compound & space group & system & functional & remark & top zone-centre optical mode [cm^-1] & experiment \\
\hline
SrAg₂Se₂ & R3̄m, rhombohedral & - & BLYP & without LO-TO splitting & 138 & - \\
NiAs-type chromium(II) selenide & P6₃/mmc, hexagonal & - & r2SCAN & not the ground state; without LO-TO splitting & 246 & - \\
Mg₄TeSe₃ & Pm3̄m, cubic & - & r2SCAN & without LO-TO splitting & 272 & - \\
Zr2Au3 & P4/nmm & - & r2SCAN & without LO-TO splitting & 219 & - \\
Sr₂RuGa & R3m, rhombohedral & external pressure of 4.5 GPa & r2SCAN & without LO-TO splitting & 272 & - \\
Ti₂PdN & R3̄m, rhombohedral & - & PBEsol & without LO-TO splitting & 613 & - \\
MgHgTe₂ & P3m1, trigonal & external pressure of 4 GPa & r2SCAN & without LO-TO splitting & 279 & - \\
Mg₂LaHgP₃ & P6₃/mmc, hexagonal & - & r2SCAN & without LO-TO splitting & 375 & - \\
Rb₂MnF₅Br & I4mm, tetragonal & - & r2SCAN & without LO-TO splitting & 615 & - \\
ScGaAl₂N₄ & P4̄2m, tetragonal & - & PBEsol & without LO-TO splitting & 699 & - \\
SrS3 & Aea2 & - & r2SCAN & without LO-TO splitting & 481 & - \\
infinite-layer SrCuO2 & P4/mmm & +1.6% biaxial strain in the (001) plane & LDA & without LO-TO splitting & 485 & unstrained SrCuO2 (Cmcm): highest zone-centre phonon 580 cm⁻¹ (single crystal, polarized far-infrared reflectivity fit) \\
MgCd₂S₃ & I4̄m2, tetragonal & - & PBEsol & without LO-TO splitting & 347 & - \\
BeHg₄Se₅ & I4̄, tetragonal & ε_biax = -2% in the (001) plane & PET-OMAD-S (machine-learned potential) & without LO-TO splitting & 454 & - \\
SrMoF₆ & P312, trigonal & ε_biax = +1.6% in the (112̄0) plane & r2SCAN & doubtful: the cells may differ in a second way, such as a distortion that only some of them made, so their differences needn't come from the stated change; without LO-TO splitting & 615 & - \\
WMo₂S₄Te₂ & Cm, monoclinic & -1% strain applied along the [010] axis & r2SCAN+D3(BJ) & without LO-TO splitting & 432 & - \\
Mg₃CdO₄ & C2/m, monoclinic & - & PET-MAD-S 1.6 (machine-learned potential) & without LO-TO splitting & 567 & - \\
BaSr2S3 & P-3m1 & - & PBEsol & without LO-TO splitting & 255 & - \\
HfZrRu₂Sb₂ & P4̄m2, tetragonal & +2.4% strain applied along the [110] axis & PBEsol & without LO-TO splitting & 206 & - \\
LiZrPtGa & F4̄3m, cubic & (001) biaxial strain, ε_∥ = +4.5%, ε_⊥ = 0 & PBEsol & without LO-TO splitting & 351 & - \\
In4GaSb5 & R3m & - & PBEsol & without LO-TO splitting & 203 & - \\
SrAuAg & P6̄m2, hexagonal & - & optB88-vdW & without LO-TO splitting & 144 & - \\
Ba₃Y₂S₆ & I4/mmm, tetragonal & - & LDA & without LO-TO splitting & 380 & - \\
KSbTe₂ & R3m, rhombohedral & - & r2SCAN & without LO-TO splitting & 157 & - \\
Sc6InAlN8 & R3m & - & PET-OMat-S+D3(BJ) (machine-learned potential) & without LO-TO splitting & 666 & - \\
In₃Ga₂P₂Sb₃ & R3m, rhombohedral & -0.5% strain applied along the [0001] axis & SevenNet-l3i5 (machine-learned potential) & without LO-TO splitting & 313 & - \\
Ga4AlP4Sb & Imm2 & - & r2SCAN & without LO-TO splitting & 435 & - \\
SrYAl4 & I-4m2 & - & r2SCAN & without LO-TO splitting & 397 & - \\
Ti₅S₂Se₆Te₂ & P3m1, trigonal & ε_biax = +1% in the (0001) plane & r2SCAN+rVV10 & without LO-TO splitting & 354 & - \\
W₄S₅Se₃ & Pm, monoclinic & - & rVV10 & without LO-TO splitting & 417 & - \\
SrRuRhAs₂ & I4̄m2, tetragonal & - & PBEsol & without LO-TO splitting & 273 & - \\
SnSiGe₂ & C2/m, monoclinic & - & LDA & without LO-TO splitting & 388 & - \\